{"formula": "MnSiN2", "sg": "Pna21", "case": "+1% biaxial strain in the (010) plane", "xc": "DFT (PBEsol)", "volume [Å³ per atom]": 11, "observed": "unstrained MnSiN2 (Pna21): volume = 10.89 Å³/atom (diffraction)"}
{"formula": "Zr6HfGeO16", "sg": "C2", "xc": "DFT (PBE)", "density [g/cm³]": 6.398, "mean distance to the nearest neighbour [Å]": 1.999, "lattice constant a [Å]": 11.79, "lattice constant b [Å]": 5.092, "lattice constant c [Å]": 10.17, "β of the conventional cell [°]": 116.2}
{"formula": "Bi2SbTe2S", "sg": "P-3m1", "xc": "DFT (LDA)", "energy of formation [eV per atom]": -0.1}
{"formula": "Bi3TeSe2", "sg": "P-3m1", "xc": "GFN1-xTB (tight binding)", "elastic constant C44 [GPa]": 31.29}
{"formula": "simple cubic Sn", "xc": "PET-OMAD-S (machine-learned potential)", "volume [Å³ per atom]": 28, "observed": "Sn (I41/amd): volume = 27.06 Å³/atom (298 K, diffraction)"}
{"formula": "cubic SrSnO3", "sg": "Pm-3m", "xc": "DFT (PBEsol)", "remark": "without LO-TO splitting", "top optical phonon [cm⁻¹]": 695}
{"formula": "Li2GeO3", "sg": "Cmc2_1", "case": "biaxially strained by +1% in the (010) plane", "xc": "HSE06@PBE", "calculated band gap [eV]": 5.3, "observed": "unstrained Li2GeO3 (Cmc21): optical gap = 6.0 eV"}
{"formula": "Sc2GaAlO6", "sg": "Cm", "xc": "DFT (r2SCAN)", "mean distance from the Sc site to its first shell of neighbours [Å]": 2.125}
{"formula": "rock-salt YbSe", "sg": "Fm-3m", "case": "biaxially strained by +3% in the (001) plane", "xc": "DFT (PBEsol)", "lowest optical phonon at the zone centre (negative if imaginary) [cm⁻¹]": 108.7, "mean electronic relative permittivity": 5.967, "long-wavelength refractive index (mean over directions)": 2.443, "birefringence (extraordinary less ordinary index)": 0.020}
{"formula": "BeHgZn2Te4", "sg": "Pm", "case": "biaxially strained by +3% in the (001) plane", "xc": "MACE-MPA-0 (machine-learned potential)", "volume [Å³ per atom]": 31}
{"formula": "InAlS3", "sg": "Cm", "case": "-3% [010] uniaxial strain, lateral dimensions fixed", "xc": "revPBE+D3(BJ)", "mean electron mass [electron masses]": 0.33}
{"formula": "LiLaRu2O6", "sg": "P4/mmm", "xc": "SevenNet-l3i5 (machine-learned potential)", "volume [Å³ per atom]": 12}